{"compound": "ordered Hf0.5Ti0.5O2", "space_group": "C2/m, #12", "system": "(100) surface, 5.0 Å thick layer", "method": "PW91", "remark": "doubtful: it includes the strain energy of another functional's geometry", "γ_surf [J m-2]": 1.10}
{"compound": "YIn2N3", "space_group": "Immm, #71", "system": "(010) surface, 7.2 Å thick layer", "method": "PBEsol", "ionisation energy [eV]": 4.14}
{"compound": "Ta6AlSiC4", "space_group": "P-6m2, #187", "system": "neutral Ta vacancy defect (site 3 of 3), calculated in a cell of 48 atoms", "method": "PBEsol", "mean radial shift ⟨Δr⟩ of the defect's first neighbours (negative if inward) [Å]": 0.029, "maximum host-atom displacement Δr_max [Å]": 0.087}
{"compound": "MnP-type PtSi", "system": "Ga at the Si position, sublattice concentration 1/16", "method": "PET-MAD-S 1.6 (machine-learned potential)", "ΔE_sub [eV]": -0.30}
{"compound": "LiNiP2O7", "space_group": "C2, #5", "method": "WC", "average DOS within approximately ±0.4 eV of the Fermi level [states/eV per atom]": 0.347, "spin polarisation of the electronic states near the Fermi level [%]": -3.15, "largest local magnetic moment (spin contribution) [μB]": 0.945}
{"compound": "InAs", "system": "neutral As vacancy defect, calculated in a cell of 32 atoms", "method": "PBE+D3(BJ)", "remark": "doubtful", "net spin magnetic moment per cell [μB]": 0.244, "largest local magnetic moment (spin contribution) [μB]": 0.029}
{"compound": "TeSe", "space_group": "C2, #5", "system": "neutral H at an interstitial site, calculated in a cell of 36 atoms", "method": "PBE+rVV10L", "calculated widest gap in the density of states around EF [eV]": 0.325, "calculated gap between the highest occupied and lowest unoccupied levels [eV]": 0.000, "experiment": "undoped Se0.5Te0.5 (alloy, P3121): optical gap = 0.75 eV (approximate, nominal composition, optical absorption)"}
{"compound": "Sn3PtSe2S6", "space_group": "R-3m", "method": "PBEsol", "heat of formation [eV atom⁻¹]": -0.42}
{"compound": "VNbO4", "space_group": "I4_1md, #109", "system": "(110) surface, 9.4 Å thick layer", "method": "HSE06", "largest local magnetic moment (spin contribution) [μB]": 1.494}
{"compound": "ScInAl2N4", "space_group": "R3m, #160", "method": "B3LYP", "calculated widest gap in the density of states around EF [eV]": 3.137, "calculated gap between the highest occupied and lowest unoccupied levels [eV]": 3.137}
{"compound": "ordered Sn0.75Si0.25C", "space_group": "P-43m, #215", "method": "PBE", "mh* (harmonic average over directions) [m0]": 0.504, "VRH shear modulus G [GPa]": 100.4, "VRH Young's modulus [GPa]": 244.3, "ω_max(Γ) of the simulation cell [cm-1]": 673.3, "excess enthalpy over a mechanical mixture of F-43m SiC and F-43m SnC [meV per atom]": 65.90, "Poisson's ratio (Voigt–Reuss–Hill average)": 0.217}
{"compound": "H4CdZnO4", "space_group": "P2/m", "system": "sheet, 1 layer", "method": "r2SCAN+D3(BJ)", "CBM depth below vacuum [eV]": 1.46}
{"compound": "NiAs-type MgTe", "space_group": "P6_3/mmc, #194", "system": "(10-10) surface, 18.1 Å thick layer", "method": "PBE+D4", "ionisation energy [eV]": 5.61}
{"compound": "Sn2GeSi", "space_group": "P-4m2", "system": "neutral Si vacancy, 32-atom cell", "method": "r²SCAN", "calculated gap between the highest occupied and lowest unoccupied levels [eV]": 0.000}
{"compound": "Ca3Sr", "space_group": "Pm-3m", "system": "(111) surface, 12.9 Å film", "method": "r2SCAN+D4", "remark": "doubtful: it includes the strain energy of another functional's geometry", "γ_surf [J m-2]": 0.48}
{"compound": "AlN", "space_group": "R-3m", "system": "neutral Al vacancy, under +0.8% of biaxial strain in the (111) plane, 32-atom cell, N-rich", "method": "MACE-MPA-0 (machine-learned potential)", "ΔEf [eV]": 4.63}
{"compound": "Cd2PI", "space_group": "P3m1, #156", "system": "(11-20) surface, 8.7 Å thick layer", "method": "PBEsol+D3", "remark": "doubtful: it includes the strain energy of another functional's geometry", "γ_surf [J m-2]": 0.38}
{"compound": "PbSiO3", "space_group": "Pm-3m, #221", "system": "F at the O position, sublattice concentration 1/24", "method": "optB88-vdW", "remark": "doubtful: it includes the strain energy of another functional's geometry", "ΔE_sub [eV]": 1.01}
{"compound": "NiIr3", "space_group": "Pm-3m, #221", "method": "SevenNet-l3i5 (machine-learned potential)", "K0 [GPa]": 323}
{"compound": "Ge2Si", "space_group": "C2/m, #12", "system": "Ga at the Ge position (next to 3 Ge and 1 Si), biaxially strained by +0.5% in the (001) plane ({311} in cubic notation), substituted fraction 1/24", "method": "PBEsol", "ΔE_sub [eV]": 0.18}
{"compound": "ordered AlP0.75As0.25", "space_group": "R3m, #160", "method": "r²SCAN", "mh* (harmonic average over directions) [m0]": 0.359}
{"compound": "ordered Mg0.5Cd0.5Cl2", "system": "2D form", "method": "LDA", "ionisation energy [eV]": 8.20}
{"compound": "InGaS3", "space_group": "Cc, #9", "method": "PBEsol", "VRH shear modulus G [GPa]": 16.73, "VRH Young's modulus [GPa]": 41.39, "Poisson's ratio (Voigt–Reuss–Hill average)": 0.237, "vL (polycrystal) [km/s]": 3.519, "polycrystalline transverse sound velocity [km/s]": 2.066}
{"compound": "Na2LiTlTe3", "space_group": "P4/mmm, #123", "method": "PBE", "heat of formation [eV atom⁻¹]": -0.50}
{"compound": "rock-salt TiN", "space_group": "Fm-3m", "system": "(001) surface, 4.3 Å film", "method": "AM05", "remark": "doubtful: it includes the strain energy of another functional's geometry", "γ_surf [J m-2]": 1.63}
{"compound": "WTiO4", "space_group": "P2_1/c, #14", "system": "(001) surface, 5.0 Å thick layer", "method": "r²SCAN", "calculated direct band gap [eV]": 0.568}
{"compound": "orthorhombic NiGe", "space_group": "Pnma, #62", "system": "(100) surface, 13.3 Å thick layer", "method": "PBE", "average DOS within approximately ±0.2 eV of the Fermi level [states/eV per atom]": 0.495}
{"compound": "rhombohedral Al4C3", "space_group": "R-3m", "method": "PBEsol", "V/N [Å3/atom]": 11.5, "experiment": "volume = 11.42 Å³/atom (diffraction)"}
{"compound": "Ga2AlN3", "space_group": "P6_3mc, #186", "system": "neutral Al vacancy defect, calculated in a cell of 48 atoms", "method": "r²SCAN", "net spin magnetic moment per cell [μB]": 3, "largest local magnetic moment (spin contribution) [μB]": 0.598}
{"compound": "InAlNSb", "space_group": "P3m1, #156", "system": "(11-20) surface, 5.8 Å thick layer", "method": "LDA", "remark": "doubtful: it includes the strain energy of another functional's geometry", "γ_surf [J m-2]": 0.52}
{"compound": "TiSnO4", "space_group": "Pmn2_1, #31", "system": "(100) surface, 7.7 Å thick layer", "method": "PBEsol", "γ_surf [J m-2]": 1.79}
{"compound": "ε-Ag3Sn", "space_group": "Pmmn, #59", "method": "PBE", "average DOS within approximately ±0.4 eV of the Fermi level [states/eV per atom]": 0.260}